DFT results

Te2Se, free-standing 2D crystal, bilayer, 0° twist, Te atop Te by HSE12s (remark: doubtful: a label or description may not fit the structure that was computed) -> calculated minimum direct band gap 0.995 eV
scheelite-type ZrSiO4 by AM05 -> volume 9.8 Å³ per atom; vs experimental value: volume 9.81 Å³/atom (diffraction)
FeNi4 [I4/m] by LDA (remark: doubtful: it includes the strain energy of another functional's geometry) -> formation energy per atom -0.02 eV/atom
cubic CaGeO3 perovskite by r2SCAN (remark: doubtful) -> directionally averaged hole effective mass (harmonic mean) 0.941 mₑ
PrNi2In [Pmma] by r2SCAN -> DOS near E_F (about ±0.4 eV) 0.886 states/eV per atom, DOS spin polarization near E_F 35.58 %, largest single-site spin moment (m_max) 2.045 Bohr magnetons
Eu2Li2Te2HF [P21/m], 2 + 2 superlattice by PBEsol -> magnetic moment per atom 1.75 Bohr magnetons per atom
ScTi3P2 [I4mm] by HSE06 -> DOS near E_F (about ±0.4 eV) 0.554 states/eV per atom
TaMo4 [I4/m] by PBEsol -> DOS near E_F (about ±0.4 eV) 0.514 states/eV per atom
CsPbAs [R3m] by HSE06 -> formation energy per atom -0.39 eV/atom
Al2PBi [R-3m] by HSE06 -> calculated bandgap energy 0.00 eV
AgCuCdSnSe2S2 [P-4], (2,2) superlattice by HSE06 -> onset of the high-absorption region (α ≥ 10/μm) 1.792 eV, 589 nm reflectivity 28.55 %, refractive index at 589 nm 2.963, absorption index k at 589 nm 0.939, refractive index at 193 nm 2.587, absorption index k at 193 nm 1.561
AlGaN2 [R3m], 2 + 2 superlattice by r2SCAN -> bulk modulus B_0 205 GPa
In2O3 [P-3m1] by PBEsol -> formation energy per atom -1.53 eV/atom; vs experimental value: In2O3 (Ia-3): formation enthalpy -927.4 kJ/mol, or -1.922 eV/atom (298 K)
Zn2VSe4 [I-4] by optB88-vdW -> formation energy per atom -0.58 eV/atom
Ca6Mg2CN [P4/mmm], 1 + 1 superlattice by PET-MAD-S 1.6 (machine-learned potential) -> formation energy per atom -0.18 eV/atom
MnRhZn2 [P4/mmm] by PBEsol+DMFT -> max. long-lived d moment (PM state) 3.460 Bohr magnetons, maximum instantaneous local moment of a d shell 3.592 Bohr magnetons